orthorhombic Sb2Se3 in Pnma, orthorhombic, (010)-plane biaxial strain: -2% by GW (G0W0@HSE06) => calculated band gap 1.36 eV; vs lab value: unstrained Sb2Se3 (orthorhombic, Pnma): band gap 1.2 eV (0 K, approximate)
AsIr2SbSe2 in P2_1, monoclinic by N12 => average high-frequency dielectric constant 17.97, direction-averaged n(0) 4.239
CdHg5S2Se4 in P1, -0.5% biaxial strain in the (001) plane by PBEsol => calculated band gap 0.00 eV
Hg2OTe in I-42d, tetragonal by PBEsol => bulk modulus K 63 GPa
GeSi5 in Imm2, orthorhombic, under 4 GPa by PBEsol => average volume per atom 19.6 Å³/atom
CuNbO3 in C2/m, monoclinic, +2% biaxial (001) strain at constant perpendicular cell length by HSE06 => calculated band gap 2.30 eV; vs lab value: unstrained CuNbO3 (C2/m): band gap 1.89 eV (powder, diffuse reflectance)
CdZn5O6 in P31m by DD-RSH-CAM => calculated direct band gap 3.373 eV
AlGe2Sb in I-42d, +1.6% biaxial strain in the (001) plane, other dimensions held by r2SCAN => lowest ω_opt(Γ) (< 0 if imaginary) 70.58 cm⁻¹
Cl2F2InK in P4/mmm, tetragonal by PBEsol => lowest ω_opt(Γ) (< 0 if imaginary) 52.42 cm⁻¹, average high-frequency dielectric constant 2.602, strong optical absorption onset E_onset at 10 μm⁻¹ 4.627 eV, reflectance at 589 nm 6.865 %, 589 nm refractive index 1.710, imaginary refractive index (589 nm) 0.000
V3Mo in Fm-3m by PBEsol => density of states within about 0.4 eV of the Fermi energy 1.366 states/eV per atom, maximum phonon frequency at Γ (simulation cell) 287.9 cm⁻¹, enthalpy of mixing ΔH_mix with respect to pure Im-3m molybdenum and Im-3m vanadium -63.62 meV/atom
Ag3Te2 in P-3m1, trigonal by r2SCAN => average volume per atom 24.6 Å³/atom
CaAl2O4 in Cmcm by MACE-MPA-0 (machine-learned potential) => lowest ω_opt(Γ) (< 0 if imaginary) -56.91 cm⁻¹
NTi3 in Cmmm, orthorhombic by HSE06 => ΔHf -1.06 eV atom⁻¹
In4O9Sr3 in R3, rhombohedral by HSE06 => calculated direct band gap 3.226 eV
K2NaP in Fm-3m, cubic by PET-MAD-S 1.6 (machine-learned potential) => average volume per atom 29.3 Å³/atom
Zn2BrCl3 in Fmm2 by rVV10 => electron effective mass 0.33 mₑ